First-principles data

Task: estimate the r²SCAN result for cubic perovskite BaGeO₃ (at 8 gigapascals).
Answer: volume 12 Å³/atom

Task: estimate the BLYP result for NaLaSn₂O₆ in I4̄2m.
Answer: volume 14 Å³/atom

Task: estimate the MACE-MPA-0+D3(BJ) (machine-learned potential) result for brookite TiO₂ in Pbca.
Answer: volume 11 Å³/atom
As measured, TiO2 (Pbca) has a volume of 10.72 Å³/atom (diffraction).

Q: What does GFN1-xTB (tight binding) give for ordered Ga₀.₇₅Al₀.₂₅N in Cm (uniaxially strained by +3% along [001])?
A: The volume is 13 Å³/atom.

Task: estimate the r²SCAN result for AuSn₈Sb in C222 (ε_biax = +2.25% in the (001) plane).
Answer: volume 28 Å³/atom

Task: estimate the vdW-DF-cx result for In₃SbTe₆ in R3m.
Answer: volume 31 Å³/atom

Q: What does bond-order (force field) give for ordered Cd₀.₅Zn₀.₅Te in R3m (ε_biax = -4.5% in the (0001) plane)?
A: The volume is 29 Å³/atom.

Q: What does optB86b-vdW give for Pd4GeSi in C2/m?
A: The volume is 16 Å³/atom.

Task: estimate the revPBE+D3(BJ) result for ordered Ge₀.₅Si₀.₅O₂ in Cmmm (uniaxially strained by +1.6% along [100]).
Answer: volume 9 Å³/atom

Q: What does optB88-vdW give for RuNi in R-3m (+2% biaxial strain in the (0001) plane)?
A: The volume is 13 Å³/atom.

Task: estimate the SevenNet-l3i5 (machine-learned potential) result for α-Mg.
Answer: volume 23 Å³/atom
As measured, Mg (P63/mmc) has a volume of 23.79 Å³/atom (diffraction).

Task: estimate the PET-OMat-S (machine-learned potential) result for ordered NiGe₀.₂₅Si₀.₇₅ in Pm (at 16 gigapascals) (remark: doubtful: it relaxed to a cell whose proportions differ from the given one's by over 8%).
Answer: volume 11 Å³/atom